Calculated properties

## cubic Ti4Co3CaO12 in Im-3, #204
PBE+U results
lattice constant a: 7.498 Å
experiment: a = 7.44 Å (synchrotron X-ray powder diffraction)